Crystal; Symmetry; Case; experiment; Functional; Remark; Result
barium zirconium niobium oxide Ba2ZrNbO6; P4/mmm; uniaxially strained by -1.5% along [001]; -; DFT (PBE); -; "electronic DOS in a window of about ±0.2 eV centered on the Fermi energy 0.226 states/eV per atom; strain energy E_s 2.831 meV atom⁻¹; uniaxial stress (tension positive) -4.079 GPa"
zirconium titanium cobalt arsenide ZrTiCo2As2; P-4m2; -; -; DFT (PBEsol); -; Debye temperature from elastic constants 473.0 K
PbGeCTe; -; two-dimensional structure, -2% in-plane biaxial strain; -; DFT (PBEsol); doubtful; electronic DOS in a window of about ±0.2 eV centered on the Fermi energy 0.222 states/eV per atom
W3MoGeSi7; Cm; -1.2% biaxial strain in the (001) plane; -; DFT (r2SCAN); -; "lattice parameter along the a axis 8.383 Å; b-axis lattice constant 3.188 Å; c-axis length 12.52 Å; calculated density 9.486 g/cm^3; average nearest-neighbor distance 2.574 Å; smallest first-neighbour distance of germanium 2.578 Å"
Ca3GeS; Imma; uniaxially strained by -3% along [010]; -; DFT (LDA); -; computed electronic band gap 0.46 eV
tin phosphide Sn3P2; Pn-3m; with the lattice vectors of Zn3P2; -; DFT (PBEsol); doubtful; electronic DOS in a window of about ±0.2 eV centered on the Fermi energy 0.349 states/eV per atom
zirconium titanium sulfide ZrTiS4; P-3m1; -; -; MACE-MPA-0+D3(BJ) (machine-learned potential); -; V/N 20.6 Å3/atom
cesium silver titanium selenide Cs2Ag2TiSe4; P42/mcm; -; -; PET-MAD-S 1.6 (machine-learned potential); -; formation energy -1.12 eV/atom
B11 TiAg; P4/nmm; -; a = 2.903 Å; DFT (r2SCAN); -; "lattice parameter along the a axis 2.900 Å; c-axis length 8.150 Å; calculated density 7.548 g/cm^3; average nearest-neighbor distance 2.844 Å"
MoS2; -; sheet, on the lattice of MoSe2; -; DFT (PBE); -; computed electronic band gap 0.77 eV
gold antimonide Au5Sb; R32; -; -; WC; -; electronic DOS in a window of about ±0.2 eV centered on the Fermi energy 0.284 states/eV per atom
yttrium scandium indium nitride YSc4InN6; Cm; -; -; SevenNet-0+D3(BJ) (machine-learned potential); -; formation energy -1.70 eV/atom
hafnium molybdenum niobium oxide Hf2MoNbO8; Amm2; -; -; DFT (PBEsol); -; "electronic DOS in a window of about ±0.4 eV centered on the Fermi energy 0.234 states/eV per atom; spin polarization near the Fermi level -89.48 %; highest spin moment of any atom 1.517 Bohr magnetons"
PtNi2GeSi2; Pmm2; at 4 GPa; -; DFT (PBE); -; electronic DOS in a window of about ±0.4 eV centered on the Fermi energy 0.268 states/eV per atom
B2NP; R3m; -; -; DFT (PBE); -; formation energy -0.26 eV/atom
cesium magnesium fluoride CsMgF3; Pm-3m; -; -; DFT (PBE); -; V/N 15.5 Å3/atom